Calculated properties

| formula | symmetry | lab value | theory | remark | result |
|---|---|---|---|---|---|
| monoclinic HgSb2Se4 | C2/m | - | r2SCAN+rVV10 | - | Hg 5d PDOS per atom integrated over occupied states 9.9; mercury 5d band centre (filled states only, valence band top at zero) -6.81 eV; Sb 5s PDOS per atom integrated over occupied states 1.9; antimony 5s band centre (filled states only, valence band top at zero) -8.20 eV; Sb 5p PDOS per atom integrated over occupied states 2.5; Se 4p PDOS per atom integrated over occupied states 4.6 |
| rhombohedral CrCl3 | - | optical gap = 1.76 eV (single crystal, low-temperature absorbance) | HSE | - | calculated bandgap energy 3.88 eV |
| orthorhombic CuCs2PS4 | Fddd | - | r2SCAN+rVV10 | - | calculated bandgap energy 1.70 eV |
| Sm2Cu3As3 | Pnma | - | r²SCAN | - | Sm 5d PDOS per atom integrated over occupied states 2.2; Cu 3d PDOS per atom integrated over occupied states 9.7; occupied Cu 3d band centre relative to E_F -3.36 eV; As 4s PDOS per atom integrated over occupied states 1.6; occupied As 4s band centre relative to E_F -11.55 eV; As 4p PDOS per atom integrated over occupied states 4.0 |
| orthorhombic HfNiTe2 | Cmce | - | r2SCAN+rVV10 | - | average Bader volume per Ni atom 13.4 Å^3; average Bader volume per Hf atom 14.2 Å^3; average Bader volume per Te atom 34.9 Å^3 |
| tetragonal AuLa5Se8 | I-4 | - | r2SCAN+rVV10 | - | average Bader volume per La atom 21.3 Å^3; average Bader volume per Au atom 24.2 Å^3; average Bader volume per Se atom 29.6 Å^3 |
| cubic ZrCo4Cu3O12 | Im-3 | - | r2SCAN+U | - | closest Cu–O contact distance 1.88 angstrom; closest Co–O contact distance 1.89 angstrom; closest Zr–O contact distance 2.41 angstrom |
| LaHgGe | C2/m | - | r²SCAN | - | imaginary dielectric function ε_2 (interband only) at 0.5 eV 42; imaginary dielectric function ε_2 (interband only) at 0.75 eV 32; imaginary dielectric function ε_2 (interband only) at 1 eV 34; imaginary dielectric function ε_2 (interband only) at 1.25 eV 27; imaginary dielectric function ε_2 (interband only) at 1.5 eV 23; imaginary dielectric function ε_2 (interband only) at 2 eV 13 |
| monoclinic In2O7Te2 | C2/c | - | HSE | - | calculated bandgap energy 4.00 eV |
| hexagonal ReTaSi | P-62m | - | r²SCAN | - | unscreened plasma energy of the conduction electrons 2.96 eV; smallest principal value of unscreened ħω_p 2.33 eV; solar-weighted absorptance of an optically thick sample 46 %; light transmittance τ_v of a 10 nm layer 16 %; mean imaginary dielectric constant ε₂ due to interband transitions at wavelengths of 800 to 2500 nm 32 |
| tetragonal SnPd6Nb | P4/mmm | - | r²SCAN | - | formation energy from the elements -0.45 eV/atom |
| monoclinic Sn3NiLa3 | C2/m | - | r²SCAN | - | mean Bader effective charge Q_B of La 1.33 e; mean Bader effective charge Q_B of Ni -0.74 e; mean Bader effective charge Q_B of Sn -1.08 e |
| HfCoNiCu | Pmmm | - | r²SCAN | - | magnitude of e²qQ/h at the Co site 41.1 MHz; highest Co NQR frequency 8.80 MHz; nickel electric field gradient (V_zz) -3.40 ×10²¹ V/m²; (V_xx − V_yy)/V_zz at the Ni site 0.55; magnitude of e²qQ/h at the Ni site 13.3 MHz; highest Ni NQR frequency 6.98 MHz |
| monoclinic GdAu2S4O16 | C2/m | - | r²SCAN | - | calculated smallest valence-to-conduction band separation at the same k-point 0.87 eV; calculated band gap in the presence of spin-orbit coupling 0.74 eV |
| tetragonal PdRhYCa | P4mm | - | r²SCAN | metallic, and in good metals electrons carry most of the heat | ratio of bulk modulus to shear modulus 2.49; longitudinal wave velocity 4.21 km/s; transverse sound velocity 2.15 km/s; mean sound speed 2.41 km/s; Θ_D 261 K; κ_min 0.63 W m⁻¹ K⁻¹ |
| tetragonal TiPdO4 | I41md | - | r2SCAN shifted to the HSE06 gap | - | n(E ⊥ c) at 589 nm 3.05; refractive index at 589 nm for light polarized along c 3.24 |